{"formula": "Mn3Mg3Se4Te2", "sg": "P3m1", "xc": "MACE-MPA-0 (machine-learned potential)", "remark": "not the ground state", "formation energy per atom [eV/atom]": -0.74}
{"formula": "Sc6As2PS3", "sg": "C2/m", "xc": "AM05", "remark": "doubtful: it includes the strain energy of another functional's geometry", "formation energy per atom [eV/atom]": -1.68}
{"formula": "SnCdPb2Se4", "sg": "R3m", "xc": "SCAN", "remark": "doubtful: it includes the strain energy of another functional's geometry", "formation energy per atom [eV/atom]": -0.51}
{"formula": "M-YTaO4", "sg": "C2/c", "xc": "MACE-MPA-0 (machine-learned potential)", "formation energy per atom [eV/atom]": -3.43, "measured": "formation enthalpy -2067 kJ/mol (powder, 298 K, oxide melt solution calorimetry)"}
{"formula": "NiZrGe2", "sg": "P4/nmm", "xc": "r²SCAN", "formation energy per atom [eV/atom]": -0.59}
{"formula": "Al3Ga3P4As2", "sg": "Pmm2", "xc": "r²SCAN", "formation energy per atom [eV/atom]": -0.60}
{"formula": "ordered K0.5Li0.5NbO3", "sg": "R3", "xc": "MACE-MPA-0+D3(BJ) (machine-learned potential)", "formation energy per atom [eV/atom]": -2.61}
{"formula": "BaNaRb2F6", "sg": "Fm-3m", "xc": "PET-MAD-S 1.6 (machine-learned potential)", "formation energy per atom [eV/atom]": -2.92}
{"formula": "Pt3Ni2Cd", "sg": "P4/mmm", "xc": "MS0", "remark": "doubtful", "formation energy per atom [eV/atom]": -0.20}
{"formula": "Cr4NbTi", "sg": "F-43m", "xc": "MACE-MPA-0 (machine-learned potential)", "formation energy per atom [eV/atom]": -0.09}
{"formula": "SnTlCsCl5Br", "sg": "Imm2", "xc": "mBEEF", "formation energy per atom [eV/atom]": -1.45}
{"formula": "ordered Ga0.2Sc0.8N", "sg": "I-4", "xc": "r²SCAN", "formation energy per atom [eV/atom]": -1.57}
{"formula": "HgMg3S2Te2", "sg": "P3m1", "xc": "HSE06", "formation energy per atom [eV/atom]": -1.01}
{"formula": "NbWGe2Si2", "sg": "C2/m", "xc": "r²SCAN", "formation energy per atom [eV/atom]": -0.19}
{"formula": "AlGaMgS3Te", "sg": "P1", "xc": "PBEsol+D3", "formation energy per atom [eV/atom]": -0.99}
{"formula": "Ge6SSe3Te2", "sg": "Pmm2", "xc": "PBEsol", "formation energy per atom [eV/atom]": -0.17}